Task: estimate the PBE result for γ-MoC in P-6m2 (+1% uniaxial strain along [0001]).
Answer: average volume per atom 10.5 A^3/atom

Q: What does GFN1-xTB (tight binding) give for ordered Sb0.5As2.5Ga2 in I-4 (remark: doubtful: the cell is unstable against strain in DFT)?
A: The C11 is 35.89 GPa, the C12 is 74.04 GPa, the C13 is 50.09 GPa, the C33 is 76.08 GPa and the C44 is -49.70 GPa.

Task: estimate the r2SCAN result for AuAlTe2 in R-3m (remark: doubtful: it includes the strain energy of another functional's geometry).
Answer: enthalpy of formation -0.18 eV per atom

Task: estimate the PBEsol result for RuFeNiSi6 in Imm2.
Answer: ρ 5.320 g/cm3, mean nearest-neighbour distance 2.312 angstrom, a-axis lattice constant 3.800 angstrom, unit-cell parameter b 5.766 angstrom, length of lattice vector c 10.94 angstrom and average distance from the Fe site to its 8 nearest neighbors 2.325 angstrom

Q: What does PBEsol give for a sheet of YCl3?
A: The E_vac − E_CBM is 3.28 eV.

Q: What does PBEsol give for Li2CuAs in Fm-3m (in the unit cell of Li2CuSb)?
A: The near-Fermi-level density of states (DOS, window half-width ≈ 0.2 eV) is 0.337 states/eV per atom, the average Fermi velocity is 5.321 10⁵ m/s, the C11 is 9.76 GPa, the C12 is 37.80 GPa and the C44 is 44.08 GPa.

Q: What does r2SCAN give for MoNbCN in R3m (remark: doubtful: it includes the strain energy of another functional's geometry)?
A: The enthalpy of formation is -0.56 eV per atom.

When Fe3C (Pnma) is measured, a = 5.085, b = 6.736, c = 4.514 Å (4 K, diffraction, on the paper's own axes). When unstrained Fe3C (cohenite, Pnma) is measured, the density is 7.729 g/cm³.
Q: What does PBEsol give for Fe3C in Pnma (+0.75% equibiaxial strain in (100))?
A: The a-axis lattice constant is 4.923 angstrom, the unit-cell parameter b is 6.711 angstrom, the length of lattice vector c is 4.425 angstrom, the ρ is 8.158 g/cm3, the mean nearest-neighbour distance is 1.951 angstrom and the min. Fe–1NN distance is 1.940 angstrom.

Q: What does PBEsol give for LaYGa2O6 in R32 (at 10 GPa) (remark: doubtful)?
A: The hole effective mass (harmonic mean over directions) is 1.630 m₀.

Q: What does revPBE give for TiTa in Cmmm?
A: The total density of states (TDOS) at E_F is 1.733 states/eV per atom and the average Fermi velocity is 3.671 10⁵ m/s.

Task: estimate the r2SCAN result for MoSi2-type Au2Al (under 16 GPa pressure).
Answer: lowest Γ-point phonon frequency excluding acoustic modes (imaginary reported as negative) 112.1 cm^-1

Task: estimate the HSE03 result for CuInO2 in Pna21.
Answer: calculated minimum direct band gap 1.355 eV

Task: estimate the PBEsol result for In2NAs in P3m1.
Answer: lowest Γ-point phonon frequency excluding acoustic modes (imaginary reported as negative) 47.34 cm^-1

Q: What does PET-OMAD-S (machine-learned potential) give for hexagonal MoSi2 (+3.6% biaxial strain in (0001), no Poisson relaxation)?
A: The lowest Γ-point phonon frequency excluding acoustic modes (imaginary reported as negative) is 174.9 cm^-1.

When unstrained Nb4N3 (tetragonal ordered, I4/mmm) is measured, a = 4.382, c = 8.632 Å. When unstrained NbN0.75 (alloy, tetragonal, I4/mmm) is measured, the density is 8.32 g/cm³ (300 K, 42.9 at.% N).
Task: estimate the PBEsol result for gamma-Nb4N3 in I4/mmm (-2.4% biaxial strain in the (001) plane).
Answer: a-axis lattice constant 4.248 angstrom, length of lattice vector c 8.662 angstrom, ρ 8.790 g/cm3, mean nearest-neighbour distance 2.124 angstrom, min. N–1NN distance 2.124 angstrom and longest N–X distance (X = first-shell neighbor) 2.175 angstrom

Q: What does PBE give for ordered InAl0.5Ga0.5MgO4 in Pm?
A: The average volume per atom is 11.8 A^3/atom.

Experimentally, Nb3Ag (phase not stated) has a band gap of 0 eV (a metal, no gap).
Task: estimate the r2SCAN result for Nb3Ag in P2/m.
Answer: calculated bandgap 0.00 eV

Q: What does PBE give for Ba2BiNbO6 in P4/mmm?
A: The average volume per atom is 16.3 A^3/atom.

Q: What does PET-OMat-S (machine-learned potential) give for PbGe in F-43m (+2.25% equibiaxial strain in (110))?
A: The elastic strain energy is 8.353 meV atom⁻¹ and the ⟨σ_∥⟩ (tension positive) is 1.747 GPa.

Task: estimate the revTPSS result for AgAu4Sb in P-6m2 (remark: doubtful: it includes the strain energy of another functional's geometry).
Answer: enthalpy of formation 0.04 eV per atom

Q: What does MACE-MPA-0 (machine-learned potential) give for Mo2AsP in P-6m2?
A: The Voigt–Reuss–Hill shear modulus is 127.9 GPa, the E_VRH is 320.3 GPa, the C11 is 346.5 GPa, the C12 is 101.9 GPa, the C13 is 159.5 GPa and the C33 is 439.9 GPa.

Q: What does rigid-ion Morse (force field) give for Mg2SiO4 in P63mc?
A: The ΔE relative to I4/mmm is 98.58 meV atom⁻¹.

Q: What does r2SCAN give for YSc2AlN4 in Cm (+1.5% biaxial strain in (100), no Poisson relaxation)?
A: The CBM effective mass is 0.32 m₀.

Task: estimate the PBE result for GaAlO3 in R-3c.
Answer: CBM effective mass 0.32 m₀

Q: What does LDA give for MnPtPdNi5 in Pmmm?
A: The magnetization M is 0.80 μB/atom.

Q: What does PBEsol give for InAlAsSb in Pmm2?
A: The K_0 is 54 GPa.

Q: What does PBE+D3 give for In2GaAs3 in I-4m2 (-1.5% equibiaxial strain in (001))?
A: The average volume per atom is 27.0 A^3/atom.

In the lab, SnSSe (alloy, P-3m1) shows a band gap of 1.59 eV (nanostructure, diffuse reflectance).
Task: estimate the PBE0@PBE result for SnSSe in C2/m (-0.5% uniaxial strain along [010]).
Answer: calculated bandgap 2.03 eV

Q: What does PET-OMAD-S (machine-learned potential) give for Sn2Ge5Si5 in P1 (+0.75% shear strain between [010] and [001])?
A: The elastic strain energy is 0.105 meV atom⁻¹ and the shear component of the stress tensor is 0.184 GPa.

Task: estimate the PBEsol result for KNaBiNbO6 in Pmmm.
Answer: average volume per atom 13.8 A^3/atom

Task: estimate the GFN1-xTB (tight binding) result for NbW2MoS8 in P3m1 (-1% equibiaxial strain in (0001)) (remark: doubtful: it relaxed to a cell whose proportions differ from the given one's by over 8%).
Answer: calculated bandgap 0.00 eV

As measured, TiO2 (anatase, I41/amd) has an electron mass of 1 m_e (smallest effective mass, slightly oxygen-deficient).
Task: estimate the PBE result for TiO2 in C2221.
Answer: CBM effective mass 1.03 m₀